According to DFT (LDA), the (101̄0) wurtzite magnesium oxide surface (11.4-Å-thick slab) has a computed band-gap energy of 2.86 eV. In experiments on bulk MgO (Fm-3m), the band gap is 7.7 eV (direct, optical).
According to DFT-PBEsol, Y₂ScInN₄ [C2/m, #12] has a computed band-gap energy of 0.88 eV.
At the DFT (LDA) level, the (1 1 0) manganese aluminum surface [P4/mmm, #123] (11.6-Å-thick slab) shows a computed band-gap energy of 0.00 eV.
At the PBE0@PBE level, the (101̄1) Li₂HfN₂ surface [P3̄m1, #164] (7.5-Å-thick slab) shows a computed band-gap energy of 2.77 eV.
At the DFT (LDA) level, CoNi₂Si₆ [P3̄m1, #164] shows a computed band-gap energy of 0.00 eV.
At the DFT (LDA) level, Sn₂Ge₄TeSe₅ [P1, #1] shows a computed band-gap energy of 0.21 eV.
According to DFT-PBEsol, gamma-lithium aluminate has a computed band-gap energy of 4.63 eV.
At the WC level, a (110)-cut slab of mercury selenide (~9 Å thick, outermost Se replaced by S) shows a computed band-gap energy of 0.58 eV.
At the rev-vdW-DF2 level, a (100)-cut slab of tin monophosphide (~12 Å thick, outermost Sn replaced by Al) shows a computed band-gap energy of 0.00 eV.
At the optB88-vdW level, Pt₂SSe₃ [P2/m, #10] shows a computed band-gap energy of 0.00 eV.
According to DFT (LDA), ScAlB₂N₄ [P3m1, #156] has a computed band-gap energy of 1.82 eV.
At the DFT (LDA) level, the (110) surface of stishovite (SiO2) [P42/mnm] (5.9 Å film) shows a computed band-gap energy of 4.04 eV. In the lab, bulk SiO2 (P42/mnm) shows an optical gap of 8.75 eV (single crystal, 290 K, optical absorption threshold).
At the DFT-PBEsol level, Al₃GaSbAs₃ [R3m, #160] shows a computed band-gap energy of 0.53 eV.
According to DFT-PBEsol, the (0 0 1) TaSTe surface [I4̄m2, #119] (10.4-Å-thick slab) has a computed band-gap energy of 0.00 eV.
At the DFT-HSE06 level, a nanosheet of SnPtS₂Se₂ [Pm, #6] (3 layers thick) shows a computed band-gap energy of 1.31 eV.
At the HSE06@PBE level, MgCdZn₄O₆ [P3, #143] shows a computed band-gap energy of 2.61 eV.
At the DFT-PBEsol level, the (1 0 0) CoAl₆ surface [I4/mmm, #139] (4.2-Å-thick slab) shows a computed band-gap energy of 0.00 eV.
According to DFT-PBE, the (112̄0) Li₄Mg₂AuGa surface [R3m, #160] (11.5-Å-thick slab) has a computed band-gap energy of 0.00 eV.
At the DFT-PBEsol level, the (1 1 0) B2 ScRh surface [Pm3̄m, #221] (13.5-Å-thick slab) shows a computed band-gap energy of 0.00 eV. Experimentally, bulk ScRh (CsCl type, Pm-3m) has a band gap of 0 eV (a metal, no gap).
According to DFT-PBEsol, the (0 0 1) lutetium tantalate surface [P2/c, #13] (10.5-Å-thick slab) has a computed band-gap energy of 3.46 eV.
According to DFT-HSE06, GeSb2SeTe3 [R3m] has a computed band-gap energy of 0.53 eV.
At the mBJ level, CdCoC₂O₆ [R3̄, #148] shows a computed band-gap energy of 4.85 eV.
According to DFT-PBEsol, SnGeSi₆O₁₆ [C2, #5] has a computed band-gap energy of 3.93 eV.
According to HSE06@PBE, the (112̄0) CuPt-ordered GaAlAs₂ surface [R3m, #160] (6.0-Å-thick slab) has a computed band-gap energy of 0.82 eV.
According to RPBE, the (0 0 1) CrB-type calcium monosilicide surface (7.7-Å-thick slab) has a computed band-gap energy of 0.00 eV.
At the DFT-r2SCAN level, Mg2SnSiO6 [R3] shows a computed band-gap energy of 4.38 eV.
According to HSE06@PBE, the (1 1 0) SnGeSeTe surface [P4mm, #99] (11.8-Å-thick slab) has a computed band-gap energy of 0.84 eV.
According to WC, the (1 0 0) Li₃Cl₂I surface [I4/mmm, #139] (9.7-Å-thick slab) (remark: doubtful: the cell's symmetry or starting geometry may have kept it from a lower structure) has a computed band-gap energy of 3.06 eV.
According to optB88-vdW, HfMoAs₄ [Cm, #8] has a computed band-gap energy of 0.00 eV.
According to HSE06@PBE, a sheet of InGaSe2 [R3m] (4 layers) has a computed band-gap energy of 1.20 eV.
According to DFT-r2SCAN, MgZn₄S₅ [R3m, #160] has a computed band-gap energy of 2.83 eV.
At the rev-vdW-DF2 level, Ti₂SiGe₃ [C2, #5] shows a computed band-gap energy of 0.00 eV.